Calculated properties

crystal  symmetry  case  method  remark  result  measured
trigonal LiLaTe2  P-3m1  -  PBEsol+D3(BJ)+SOC  -  hole eff. mass (directional harmonic avg.) 0.411 mₑ  -
MnRh2Al  Fm-3m  -  OFR2  -  DOS near E_F (about ±0.2 eV) 0.586 states/eV per atom; Fermi velocity averaged over the Fermi surface 2.208 10⁵ m/s; spin polarization near E_F 82.00 %; highest spin magnetic moment among all atomic sites 3.470 μB  -
orthorhombic ordered Rb0.5Na0.5H  Amm2  -  HSE06 hybrid DFT  -  computed band gap E_g 3.21 eV  -
rhombohedral MnSnO3  R-3  on the lattice of MgSnO3  SevenNet-l3i5 (machine-learned potential)  without LO-TO splitting  highest-frequency Γ mode without LO–TO splitting 631 1/cm  -
trigonal Mo3IrRhAl3  P3m1  -  PET-OMAD-S (machine-learned potential)  -  elastic stiffness c44 66.88 GPa; Poisson's ratio (Voigt–Reuss–Hill average) 0.330; polycrystalline P-wave velocity 5.814 km/s; transverse sound velocity v_t of the polycrystalline aggregate 2.927 km/s; Debye temperature from elastic wave velocities 392.8 K  -
tetragonal ZnSeO4  I4_1/a  on the lattice of ZnMoO4  r2SCAN+rVV10  without LO-TO splitting  highest-frequency Γ mode without LO–TO splitting 783 1/cm  -
Hf3InN  Cmcm  -  PET-OMAD-S (machine-learned potential)  -  atomic volume 17.4 Å³ per atom  -
Ba2As  I4/mmm  -  r2SCAN meta-GGA  without LO-TO splitting  highest-frequency Γ mode without LO–TO splitting 139 1/cm  -
hexagonal VCoGe  P6_3/mmc  -2.4% biaxial strain in the (0001) plane  DFT-LDA  -  atomic volume 11.4 Å³ per atom  -
hexagonal BaPtZn  P6_3/mmc  -  r2SCAN meta-GGA  without LO-TO splitting  highest-frequency Γ mode without LO–TO splitting 170 1/cm  -
MnGa4  Im-3m  at 2 GPa  rSCAN  -  DOS near E_F (about ±0.4 eV) 0.243 states/eV per atom; highest spin magnetic moment among all atomic sites 1.770 μB  MnGa4 (Im-3m): ordered moment = 0.8 μB (for Mn, at 1.5 K, by neutron powder diffraction, on a polycrystal)
orthorhombic B4PAs2Sb  Pmm2  -  PBE0  -  computed lowest direct band-gap energy E_dir 2.173 eV  -